Computed values

formula & symmetry & case & method & remark & result & measured \\
\hline
Fe4Ga & I4/m & - & N12 & doubtful: it includes the strain energy of another functional's geometry & heat of formation -0.10 eV per atom & - \\
orthorhombic Li$_2$HgGeS$_2$Se$_2$ & Fmm2, no. 42 & -1% (001) biaxial strain & DFT-PBEsol & - & electron effective mass 0.17 m0 & - \\
triclinic FePt$_3$Ni$_2$ & P$\bar{1}$, no. 2 & ordered, space group C2/m & r2SCAN-L & - & net spin moment 0.92 μ_B/atom & - \\
MgAl2Se2S2 & P-4 & - & TASK & - & electron effective mass 0.45 m0 & - \\
chalcopyrite ZnSiAs$_2$ & - & +3.6% uniaxial deformation along [001] & DFT-r2SCAN & - & hole effective mass m$_h$* harmonically averaged over directions 0.189 m0; ΔE vs. the undeformed cell 7.253 meV atom⁻¹; σ (uniaxial, tension positive) 3.179 GPa & - \\
monoclinic SnMo$_2$Se$_4$Te$_2$ & Cm, no. 8 & - & rVV10 & - & atomic volume 25.4 Å3/atom & - \\
In3GaPAs3 & Cm & -2% biaxial strain in the (001) plane & DFT-r2SCAN & - & atomic volume 25.7 Å3/atom & - \\
Al$_{4}$GaInSe$_{6}$ & Cm & +2.25% shear strain between [010] and [001] & r2SCAN+D3(BJ) & - & ΔE vs. the undeformed cell 0.312 meV atom⁻¹; shear stress 0.174 GPa & - \\
cubic ordered K$_{0.25}$Li$_{0.75}$TaO$_3$ & Im$\bar{3}$, no. 204 & - & DD-r2SCANH & - & calculated min. direct gap 5.000 eV & - \\
tetragonal VAu & P4/mmm, no. 123 & -1.5% uniaxial deformation along [001] & PBEsol+DMFT & - & long-time d-shell moment in the paramagnet (maximum over sites) 1.250 μ_B; largest instantaneous d-shell moment m$_{inst}$ 2.313 μ_B; quasiparticle mass renormalisation 2.208 & - \\
alpha-Cr & - & - & TPSS & - & atomic volume 11.2 Å3/atom & volume 11.99 Å³/atom (diffraction) \\
Bi6S2Te7 & C2/m & - & r2SCAN+D3(BJ) & - & unit-cell edge length a 20.90 Å; length of lattice vector b 4.312 Å; lattice constant c 14.27 Å; volumetric mass density 7.366 g/cm3; mean nearest-neighbour distance 2.960 Å; cell angle beta (conventional cell) 129.2 deg & - \\
marcasite-type IrN$_2$ & - & - & TPSS & - & density of states within about 0.2 eV of the Fermi energy 0.374 states/eV per atom & - \\
triclinic C$_{12}$H$_4$F$_4$At$_2$O$_2$ & P$\bar{1}$, no. 2 & - & rVV10 & - & atomic volume 13.9 Å3/atom & - \\
Ni3Pt5Si4 & I-42m & I-42m order with 58% unlike pairs & DFT (LDA) & doubtful: it includes the strain energy of another functional's geometry & energy per atom referenced to the I$\bar{4}$2m-ordered phase with 75% unlike pairs 24.03 meV atom⁻¹ & - \\
C3H6N8O6 & P-1 & at 2 GPa & r2SCAN+D3(BJ) & - & atomic volume 8.8 Å3/atom & C3H6N8O6 (P-1) at ambient pressure: volume 10.13 Å³/atom (298 K, diffraction) \\
rhombohedral Co$_4$Ga$_3$Ge & R$\bar{3}$m, no. 166 & - & MACE-MPA-0 (machine-learned potential) & - & heat of formation -0.25 eV per atom & - \\
open-framework Si (Si24) & Cmcm & +3.38% shear strain between [010] and [100] & DFT-HSE06 & - & calculated min. direct gap 1.097 eV; ΔE vs. the undeformed cell 4.179 meV atom⁻¹; shear stress 1.833 GPa & unstrained Si (Cmcm): smallest direct gap 1.51 eV (single crystal, optical absorption) \\
orthorhombic InAl$_2$As$_3$ & Imm2, no. 44 & - & SevenNet-0+D3(BJ) (machine-learned potential) & - & K$_0$ 63 GPa & - \\
cubic ordered Hf$_{0.5}$Zr$_{0.5}$Fe$_2$ & F$\bar{4}$3m, no. 216 & -1% uniaxial deformation along [001] & DFT-PBEsol & - & net spin moment 0.97 μ_B/atom & - \\
monoclinic RuCu$_4$Al$_5$ & C2/m, no. 12 & - & DFT-PBEsol & - & heat of formation -0.27 eV per atom & - \\
cubic IrMn$_7$ & Fm$\bar{3}$m, no. 225 & - & MACE-MPA-0 (machine-learned potential) & - & softest optical mode frequency at q = 0 (negative if unstable) -63.42 1/cm & - \\
tetragonal CoNi$_2$Ga & P4/mmm, no. 123 & - & DFT-r2SCAN & - & isotropic Poisson ratio (VRH) 0.307 & - \\
monoclinic ordered Ga$_2$S$_2$Te$_{0.5}$Se$_{0.5}$ & Cm, no. 8 & using the Al$_4$S$_4$TeSe cell parameters & HSE06+D3 & - & calculated band-gap energy 0.74 eV & - \\
orthorhombic Ba$_2$PtCuAl$_4$ & Amm2, no. 38 & - & DFT-r2SCAN & - & density of states within about 0.2 eV of the Fermi energy 0.499 states/eV per atom; G$_{Hill}$ 31.59 GPa; Young's modulus (Voigt–Reuss–Hill average) 79.37 GPa; isotropic Poisson ratio (VRH) 0.256; polycrystalline longitudinal sound velocity 4.177 km/s; v$_t$ (polycrystal) 2.391 km/s & - \\
orthorhombic ordered Rb$_{0.5}$K$_{0.5}$LiCdTe$_2$ & C222, no. 21 & - & DFT-PBEsol & - & v$_t$ (polycrystal) 1.423 km/s; elastic Debye temperature θ$_D$ 151.3 K & - \\
orthorhombic PbHfO$_3$ & Amm2, no. 38 & using the PbTiO$_3$ cell parameters & WC & - & electron effective mass 0.29 m0 & - \\
hexagonal MgB$_2$ & - & - & SCAN & - & atomic volume 9.5 Å3/atom & volume 9.68 Å³/atom (diffraction) \\
rhombohedral Lu$_6$TeO$_{12}$ & R$\bar{3}$, no. 148 & using the Sc$_6$TeO$_{12}$ cell parameters & SOGGA11 & - & electron effective mass 0.78 m0 & - \\
orthorhombic Ba$_4$YSbO$_8$ & Cmmm, no. 65 & - & evGW0@r2SCAN & - & calculated band-gap energy 4.67 eV & - \\
GePb$_{3}$SSe$_{2}$Te & C2/m, no. 12 & on the lattice of Pb3SnTeSSe2 & DFT-PBEsol & doubtful: the gap is so narrow that the bands may be inverted & hole effective mass m$_h$* harmonically averaged over directions 0.118 m0 & - \\
cubic Pt$_7$Cu & Fm$\bar{3}$m, no. 225 & +3% (001) biaxial strain & DFT-PBEsol & - & density of states within about 0.2 eV of the Fermi energy 1.276 states/eV per atom; ΔE vs. the undeformed cell 20.40 meV atom⁻¹; average in-plane stress (tensile positive) 7.281 GPa & - \\